Task: estimate the DFT-PBE result for Ga3As2Bi (space group I-4m2).
Answer: volume per atom 27 Å^3/atom

Task: estimate the DFT (LDA) result for rhombohedral Al4GaN5 (space group R3m).
Answer: volume per atom 10 Å^3/atom

Q: What does PET-OMat-S (machine-learned potential) give for rhombohedral Sc4InAl2N7 (space group R3m) (+1.5% uniaxial strain along [1-100])?
A: The E_strain is 2.298 meV per atom and the tension-positive uniaxial stress is 4.384 GPa.

Task: estimate the revPBE result for rutile HfO2.
Answer: computed VBM–CBM gap 3.9 eV
As measured, HfO2 (monoclinic, P21/c) has a band gap of 5.7 eV.

Q: What does DFT (LDA) give for a freestanding sheet of FeS?
A: The workfunction is 4.9 eV.

Task: estimate the DFT (LDA) result for orthorhombic Fe2CoNiB2 (space group Fmm2).
Answer: density of states N(E) averaged over approximately E_F ± 0.2 eV 1.108 states/eV per atom, near-E_F spin polarization -31.05 % and maximum site-projected spin moment 1.274 μ_B

Task: estimate the CHGNet 0.3.0 (machine-learned potential) result for a freestanding sheet of InSe (+2% uniaxial strain along a shortest lattice vector).
Answer: E_strain 0.705 meV per atom and 2D uniaxial stress σ (positive in tension) 0.194 N/m

Task: estimate the GFN1-xTB (tight binding) result for tetragonal SiGe2C (space group P-4m2).
Answer: softest optical mode frequency at q = 0 (negative if unstable) 83.73 cm^-1

Task: estimate the DFT-PBE result for tetragonal IrRu2NiGe2 (space group P-4m2).
Answer: volume per atom 14 Å^3/atom

Q: What does DFT-PBE give for NaCuO (space group I4/mmm) (-3.6% biaxial strain in the (001) plane, other dimensions held)?
A: The average nearest-neighbor distance ⟨d_NN⟩ is 1.982 Å, the shortest center-to-vertex distance in the Na coordination polyhedron is 2.299 Å and the longest Na–neighbour distance in the first coordination sphere is 2.381 Å.

Task: estimate the EAM (force field) result for L10 FeNi (at 10 GPa).
Answer: volume per atom 11 Å^3/atom
Experiment gives FeNi (P4/mmm) at ambient pressure a volume of 11.49 Å³/atom (diffraction).

Q: What does DFT-PBE give for GaBAsSb (space group P3m1)?
A: The volume per atom is 20 Å^3/atom.

Q: What does DFT-PBE give for delta1-MoN (-3% biaxial strain in the (10-10) plane)?
A: The density of states N(E) averaged over approximately E_F ± 0.2 eV is 0.531 states/eV per atom, the average Fermi velocity is 6.275 10⁵ m/s, the E_strain is 46.02 meV per atom and the mean in-plane normal stress in the tension-positive convention is -25.02 GPa.

Q: What does DFT-PBE give for orthorhombic PtAuAg2Zn4 (space group Pmmm)?
A: The density of states N(E) averaged over approximately E_F ± 0.2 eV is 0.282 states/eV per atom.

Task: estimate the DFT-PBE result for monoclinic RuCo2NiSi8 (space group P2/m) (-3.6% biaxial strain in the (100) plane).
Answer: longest Co–neighbour distance in the first coordination sphere 2.327 Å and strain along the (100) plane normal 5.265 %

Task: estimate the DFT-PBEsol result for alpha-Ti (+3% uniaxial strain along [11-20]).
Answer: computed VBM–CBM gap 0.0 eV
As measured, unstrained Ti (P63/mmc) has a band gap of 0 eV (a metal, no gap).

Q: What does DFT-PBEsol give for zinc-blende InN?
A: The volume per atom is 16 Å^3/atom.
In experiments on InN (P63mc), the volume is 15.39 Å³/atom (diffraction).

Q: What does DFT-PBEsol give for rhombohedral HfZr3C3N (space group R3m)?
A: The volume per atom is 12 Å^3/atom.

Task: estimate the DFT-PBEsol result for orthorhombic RuNi3 (space group Pmmn) (+2.25% shear strain between [001] and [100]).
Answer: density of states N(E) averaged over approximately E_F ± 0.2 eV 1.811 states/eV per atom, E_strain 1.257 meV per atom and shearing stress 1.591 GPa

Q: What does PET-OMAD-S (machine-learned potential) give for monoclinic MgCd2ZnTe4 (space group Cm) (+1% biaxial strain in the (001) plane)?
A: The E_strain is 1.050 meV per atom and the mean in-plane normal stress in the tension-positive convention is 0.516 GPa.

Q: What does DFT-PBEsol give for theta-Al2O3?
A: The average electron effective mass is 0.37 m0.

Q: What does MS2 give for Ag3Ga4 (space group Amm2)?
A: The density of states N(E) averaged over approximately E_F ± 0.2 eV is 0.317 states/eV per atom.

Task: estimate the DFT-r2SCAN result for monoclinic Rb2Ag4Mn2O5 (space group P21/c).
Answer: maximum site-projected spin moment 4.380 μ_B

Task: estimate the DFT-PBE result for La2NiZnS6 (space group R-3).
Answer: unit cell dimension a 6.918 Å, lattice constant c 14.48 Å, mass density 4.932 g/cm^3, average nearest-neighbor distance ⟨d_NN⟩ 2.447 Å, shortest center-to-vertex distance in the La coordination polyhedron 2.873 Å and longest La–neighbour distance in the first coordination sphere 3.659 Å